indium mononitride, ε_biax = +1% in the (0001) plane
functional: GGA-PBE
cell volume per atom: 16.2 Å3/atom
measured: unstrained InN (P63mc): volume = 15.39 Å³/atom (diffraction)

Al2AsP (space group No. 156), ε_biax = -1.5% in the (10-10) plane
functional: GGA-PBE
cell volume per atom: 21.7 Å3/atom

Ba2TiSnO6 (space group No. 123)
functional: GGA-PBEsol
cell volume per atom: 13.3 Å3/atom

V3Cr3Ga2 (space group No. 25)
functional: GGA-PBE
cell volume per atom: 12.9 Å3/atom

As2S3 (space group C2/m)
functional: RPBE+D3
cell volume per atom: 22.4 Å3/atom
measured: As2S3 (P21/c): volume = 23.38 Å³/atom (diffraction)

Ba2TiNbO6 (space group No. 123), ε_biax = +2% in the (001) plane
functional: optB88-vdW
cell volume per atom: 13.9 Å3/atom

Cs2SnGeI6 (space group No. 83), -3% [001] uniaxial strain
functional: GGA-PBE
cell volume per atom: 45.5 Å3/atom

cadmium dichloride (space group No. 166)
functional: PBE+D3(BJ)
cell volume per atom: 25.0 Å3/atom
measured: volume = 24.94 Å³/atom (diffraction)

Rb2SbBr6 (space group Fm-3m), -3% biaxial strain in the (001) plane
functional: MACE-MPA-0 (machine-learned potential)
cell volume per atom: 36.2 Å3/atom
measured: unstrained Rb2SbBr6 (I41/amd): volume = 34.54 Å³/atom (diffraction)

α-sodium cobalt oxide, 5 GPa
functional: MACE-MPA-0 (machine-learned potential)
cell volume per atom: 9.5 Å3/atom

boron monophosphide (space group No. 194)
functional: optB88-vdW
cell volume per atom: 16.2 Å3/atom
measured: BP (F-43m): volume = 11.68 Å³/atom (diffraction)

Au4N3F3 (space group No. 5)
functional: PET-MAD-S 1.6 (machine-learned potential)
cell volume per atom: 14.7 Å3/atom

TaNbP2 (space group No. 5), Imm2 ordering
functional: PET-OMat-S (machine-learned potential)
cell volume per atom: 16.1 Å3/atom

tin ditelluride (space group No. 164)
functional: vdW-DF-cx
cell volume per atom: 31.5 Å3/atom

HfZrPdPtSi2 (space group Pmc21), +1.6% biaxial strain in the (010) plane
functional: CHGNet 0.3.0 (machine-learned potential)
cell volume per atom: 16.6 Å3/atom

gold
functional: EAM (force field)
cell volume per atom: 17.0 Å3/atom
measured: volume = 16.88 Å³/atom (293 K, diffraction)

rock-salt magnesium monosulfide (space group No. 225)
functional: r2SCAN meta-GGA
cell volume per atom: 17.5 Å3/atom
measured: volume = 17.61 Å³/atom (diffraction)

wurtzite lithium fluoride, ε_biax = +1% in the (11-20) plane
functional: CHGNet 0.3.0 (machine-learned potential)
cell volume per atom: 10.7 Å3/atom
measured: unstrained LiF (Fm-3m): volume = 8.17 Å³/atom (diffraction)

In3Al3N4P2 (space group No. 156)
functional: GGA-PBEsol
cell volume per atom: 16.0 Å3/atom

MoSb2 (space group No. 58)
functional: GGA-PBEsol
cell volume per atom: 22.8 Å3/atom

InGaO3 (space group No. 160)
functional: SevenNet-0+D3(BJ) (machine-learned potential)
cell volume per atom: 11.8 Å3/atom
measured: InGaO3 (P63/mmc): volume = 11.42 Å³/atom (diffraction)

LaPd2Ge2 (space group I4/mmm), at 8 GPa
functional: r2SCAN meta-GGA
cell volume per atom: 18.3 Å3/atom

MgZnNF (space group No. 187)
functional: GGA-PBE
cell volume per atom: 12.4 Å3/atom

AgS (space group C2/c), -0.8% biaxial strain in the (001) plane
functional: DFT-LDA
cell volume per atom: 18.0 Å3/atom

B27 titanium monosilicide
functional: GGA-PBEsol
cell volume per atom: 14.5 Å3/atom

Hf2SnO6 (space group Immm)
functional: SevenNet-l3i5 (machine-learned potential)
cell volume per atom: 11.1 Å3/atom

Li7Sn2 (space group Cmmm)
functional: PET-OMAD-S (machine-learned potential)
cell volume per atom: 17.2 Å3/atom
measured: volume = 17.84 Å³/atom (diffraction)

TiRuO4 (space group No. 65), ε_biax = -3% in the (100) plane
functional: PET-OMat-S (machine-learned potential)
cell volume per atom: 10.3 Å3/atom

Sr3Zr2NbO9 (space group No. 164)
functional: PET-OMat-S (machine-learned potential)
cell volume per atom: 14.3 Å3/atom

Ba2ZrSnO6 (space group Fm-3m)
functional: BLYP
cell volume per atom: 15.6 Å3/atom

lead diselenite (space group No. 14)
functional: GGA-PBE
cell volume per atom: 16.4 Å3/atom
measured: volume = 15.58 Å³/atom (295 K, diffraction)

barium tritelluride (space group No. 113), -1.2% [100] uniaxial strain
functional: PET-OMat-S (machine-learned potential)
cell volume per atom: 35.7 Å3/atom